{"formula": "ferroelectric LiNbO3", "sg": "R3c", "xc": "r²SCAN0", "aggregate shear modulus [GPa]": 73.8, "isotropic Young's modulus [GPa]": 185, "Poisson's ratio of a randomly oriented polycrystal": 0.252, "elastic stiffness constant C11 [GPa]": 222, "elastic stiffness constant C12 [GPa]": 63.3, "elastic stiffness constant C13 [GPa]": 72.5, "expt.": "shear modulus 68 GPa, Young's modulus 170 GPa, Poisson's ratio 0.258 (trigonal, single crystal, 293 K, Hill average of single-crystal constants, adiabatic, resonance), C11 203 GPa (trigonal, 298 K), C12 53 GPa (single crystal), C13 75 GPa (trigonal, single crystal, 293 K, ultrasonic)"}
{"formula": "orthorhombic BeSiN2", "sg": "Pna21", "xc": "rVV10", "bulk elastic modulus [GPa]": 216}
{"formula": "α-chromium(III) oxide", "xc": "hybrid DFT (HSE06)", "remark": "in its own antiferromagnetic order", "magnetic moment [μB per atom]": 0.00}
{"formula": "HoVO4", "sg": "I41/amd", "xc": "PBE+D3", "remark": "4f levels left out", "theoretical direct band gap [eV]": 2.92, "expt.": "band gap 3.79 eV (optical absorption)"}